Crystal, System, Theory, Result, experimental value
2H-SiC, started as wurtzite, MEAM (force field), mean atomic volume 10.3 Å³ per atom, volume 10.34 Å³/atom (diffraction)
Ga₂SbAsSe₃Te₃, 2D sheet, PET-MAD-S 1.6 (machine-learned potential), E_f -0.24 eV/atom, -